SiAs, 2D sheet | PBEsol | electron affinity 3.77 eV
La-Pd-Hg compound LaPdHg [P$\bar{6}$2m], (10$\bar{1}$0) surface plane, 6.7 Å thin film | HSE06 | calculated band gap 0.00 eV
hexagonal La$_{2}$O$_{3}$ [P$\bar{3}$m1], (10$\bar{1}$1) surface plane, 8.9 Å thin film | HSE06 | calculated band gap 2.10 eV; vs experiment: bulk La2O3 (P-3m1): band gap = 5.4 eV (single crystal, optical absorption edge)
Ir2InGa [P4/mmm], (110) surface, 8.4 Å film | MACE-MPA-0 (machine-learned potential) | surface energy 1.37 J/m²